First-principles data

When Bi$_{2}$Zn$_{2}$NaK in P4mm, no. 99 is calculated with PET-MAD-S 1.6 (machine-learned potential), the volume per atom is 29.0 Å3/atom.
We ran r2SCAN on LuSnSbO6 in P312 and found that its volume per atom is 12.7 Å3/atom.
When orthorhombic-I ZrO$_{2}$ is calculated with BEEF-vdW, the volume per atom is 11.6 Å3/atom. Measurements on ZrO2 (P21/c) find a volume of 11.70 Å³/atom (diffraction).
We ran r²SCAN+SOC on TaKAs$_{2}$ in I$\bar{4}$2d, no. 122 (biaxial ε$_{∥}$ = +1.6%, (001) plane) and found that its volume per atom is 33.8 Å3/atom.
When Sc$_{2}$AsSe in P4/mmm, no. 123 is calculated with TM, the volume per atom is 20.1 Å3/atom.
We ran HSE06 on Ga$_{3}$AgBa in I4mm, no. 107 (biaxial ε$_{∥}$ = +1.6%, (001) plane) and found that its volume per atom is 23.7 Å3/atom.
We ran r2SCAN on ordered AlP$_{0.8}$As$_{0.2}$ in I$\bar{4}$, no. 82 and found that its volume per atom is 21.0 Å3/atom.
When CdTe in P42/mnm is calculated with r2SCAN, the volume per atom is 37.1 Å3/atom. Experiment gives CdTe (F-43m) a volume of 34.01 Å³/atom (diffraction).
We ran PBEsol on ordered Ge$_{0.75}$Si$_{0.25}$ in C2/m, no. 12 and found that its volume per atom is 22.0 Å3/atom.
We ran SCAN on Sc$_{2}$PC in R$\bar{3}$m, no. 166 and found that its volume per atom is 15.5 Å3/atom.
When AuB in I4/mmm is calculated with PBEsol, the volume per atom is 14.1 Å3/atom.
When PtNbTi$_{2}$ in Fm$\bar{3}$m, no. 225 is calculated with AM05, the volume per atom is 15.5 Å3/atom.
We ran HSE06 on Hf3B4 in Immm and found that its volume per atom is 11.6 Å3/atom.
When ScInSb2S6 in R3m (+3% biaxial strain in the (0001) plane) is calculated with r²SCAN+rVV10, the volume per atom is 24.0 Å3/atom.
We ran PBEsol on ordered PtSi$_{1.5}$Ge$_{0.5}$ in Pm, no. 6 and found that its volume per atom is 16.2 Å3/atom.
We ran LDA on MgBaS$_{2}$O$_{8}$ in P$\bar{3}$m1, no. 164 and found that its volume per atom is 13.5 Å3/atom.